Calculations on the (010) surface of In2SbAs (space group Cm) (20.1 Å film) with GGA-PBEsol yield a calculated minimum direct energy gap of 0.301 eV. In experiments on InAs0.50Sb0.50 (alloy, zinc blende, F-43m), the band gap is 0.11 eV (film, 5 K, magneto-infrared transmission). With GGA-PBEsol, we obtain for GeSn₃Si₂N₈ (space group Pm) a Voigt–Reuss–Hill shear modulus of 51.58 GPa, a Hill-averaged Young's modulus of 138.7 GPa, a maximum zone-centre vibrational frequency of the computational cell of 946.7 cm-1, a Poisson's ratio (Hill) of 0.344, a Vickers hardness (empirical model) of 7.789 GPa and a v_L (polycrystal) of 6.479 km/s. Calculations on HfTi3S4O4 (space group Cmmm) with GGA-PBE yield a maximum zone-centre vibrational frequency of the computational cell of 663.7 cm-1. Calculations on a neutral vacancy on the Cd sublattice in ordered CdSe₀.₇₅S₀.₂₅ (space group P4̄3m) (periodic cell with 32 atoms) with RPBE (remark: doubtful: the moment doesn't fit the electron count, so bands are partly filled on this k-mesh) yield a total magnetization of the cell of 0.877 μB and a max. atomic spin moment m_s of 0.175 μB. With r2SCAN+D3(BJ), we obtain for TiSnS2Te2 (space group P3m1) a lattice parameter a of 3.732 Å and a length of lattice vector c of 12.77 Å. Calculations on LuCoMnSi2 (space group I-4m2) with GGA-PBE yield a net magnetic moment μ of 0.4 Bohr magnetons per atom. Calculations on a Ta₂O₅(010) slab (space group Cmmm) (film thickness 13.0 Å) with HSE06@PBE yield an ionization energy of 6.8 eV. Calculations on a SrLa(112̄0) slab (space group P6̄m2) (film thickness 11.6 Å) with PBE+D3(BJ) yield a mean density of states in a window of roughly ±0.2 eV centred on E_F of 1.911 states/eV per atom. With r²SCAN, we obtain for a freestanding sheet of Bi₄Sb₂Te₉ an E_vac − E_CBM of 4.2 eV. Calculations on a B20 CoSi(001) slab (film thickness 4.4 Å) with GGA-PBE (remark: doubtful: it includes the strain energy of another functional's geometry) yield a surface energy γ of 1.8 J/m². Calculations on an As substitutional on Te (site 3 of 4) in W₃MoSe₄Te₄ (space group Pm) (substitution level 1/8) with PET-OMAD-S (machine-learned potential) (remark: doubtful: it includes the strain energy of another functional's geometry) yield a substitutional energy of 0.7 eV. Calculations on a neutral vacancy on the Ga sublattice (next to 3 As and 1 Sb) in ordered GaAs₀.₅Sb₀.₅ (space group Pmm2) (24-atom simulation cell, with respect to the elemental phases) with GGA-PBE yield a ΔE_f of 2.5 eV. With PET-MAD-S 1.6 (machine-learned potential), we obtain for TiTaVMoSi₈ (space group Pmm2) (remark: doubtful: the cell and its end members may not have kept one structure) a ΔH_mix relative to TiTa₂MoSi₈ (Pmm2) and TiV₂MoSi₈ (Pmm2) of 4.004 meV per atom. With GGA-PBEsol, we obtain for ordered Si₀.₅Ge₀.₂₅Sn₀.₂₅ (space group P6̄m2) a lattice parameter a of 4.050 Å and a length of lattice vector c of 13.45 Å. Calculations on a neutral vacancy on the O sublattice (site 1 of 2) in CdZnSiO₄ (space group I2₁2₁2₁) (28-atom simulation cell, with respect to the elemental phases) with GGA-PBEsol yield a ΔE_f of 4.4 eV. With PET-OMAD-S (machine-learned potential), we obtain for a neutral Te antisite on the Ge site in GeBiSbTe₄ (space group R3m) (28-atom simulation cell, with respect to the elemental phases) (remark: doubtful: it includes the strain energy of another functional's geometry) a ΔE_f of 0.7 eV. Calculations on a PdNiSi₂(010) slab (space group P2₁/m) (film thickness 6.8 Å) with GGA-PBE (remark: doubtful: it includes the strain energy of another functional's geometry) yield a surface energy γ of 1.6 J/m². Calculations on a Pb substitutional on Al (site 1 of 2) in InAl₂As₃ (space group P3m1) (in-plane biaxial strain of -1%, (0001) orientation (pseudocubic {111}), 1-in-8 substitution) with AM05 (remark: doubtful: it includes the strain energy of another functional's geometry) yield a substitutional energy of 1.8 eV. With GGA-PBE, we obtain for a Zr₂Au(100) slab (space group I4/mmm) (film thickness 8.3 Å) an average nearest-neighbor distance ⟨d_NN⟩ of 2.940 Å, a film thickness (nucleus to nucleus) of 6.371 Å and a shortest nearest-neighbor distance of 2.896 Å. Calculations on Si5C4Ge (space group I-4m2) with rev-vdW-DF2 yield a mean density of states in a window of roughly ±0.4 eV centred on E_F of 0.151 states/eV per atom. With HSE06@PBE, we obtain for a chalcopyrite MgSiN₂(110) slab (film thickness 8.2 Å) an E_vac − E_CBM of 2.5 eV. With GGA-PBE, we obtain for cubic ScN a Voigt–Reuss–Hill shear modulus of 155.6 GPa, a Hill-averaged Young's modulus of 370.3 GPa, an elastic tensor component C11 of 387.3 GPa, an elastic tensor component C12 of 105.1 GPa, an elastic tensor component C44 of 166.0 GPa and a Poisson's ratio (Hill) of 0.190. With GGA-PBE, we obtain for InGa₃PBi₃ (space group R3m) a calculated energy band gap of 0.0 eV. Calculations on a Bi substitutional on Sb in marcasite-type RuSb₂ (substitution level 1/16) with GGA-PBEsol yield a substitutional energy of 0.6 eV. Calculations on a neutral Cd antisite on the Sn site in Cd₂SnS₃ (space group P3̄m1) (periodic cell with 24 atoms) with r²SCAN yield an average outward displacement of the defect's nearest neighbors of -0.082 Å and a greatest distance moved by any host atom of 0.082 Å. With HSE06@PBE, we obtain for a thin (110)-oriented layer of InP (~8 Å thick, outermost P replaced by Sb) an ionization energy of 4.5 eV. With PET-OMAD-S (machine-learned potential), we obtain for AlB2P2As (space group P3m1) (remark: without LO-TO splitting) a maximum zone-center phonon frequency (no LO-TO splitting) of 726 cm-1. With GGA-PBEsol, we obtain for a MnFePdNi(110) slab (space group P4mm) (film thickness 7.6 Å) a net magnetic moment μ of 1.9 Bohr magnetons per atom. Calculations on an ordered AlP₀.₇₅As₀.₂₅(112̄0) slab (space group R3m) (film thickness 3.9 Å) with GGA-PBE yield an ionization energy of 5.9 eV. With HSE06@PBE, we obtain for a MgPbS₂(010) slab (space group Pmmn) (film thickness 8.5 Å) an ionization energy of 4.9 eV. Calculations on SnSi₂C₃ (space group P3m1) with TPSS yield a calculated widest band gap in the vicinity of the Fermi level of 0.618 eV and a calculated HOMO-LUMO energy gap ΔE_HL of 0.618 eV. Calculations on Ni₂AuAlSb₂ (space group R3m) with MACE-MPA-0 (machine-learned potential) yield an elastic tensor component C44 of 32.34 GPa.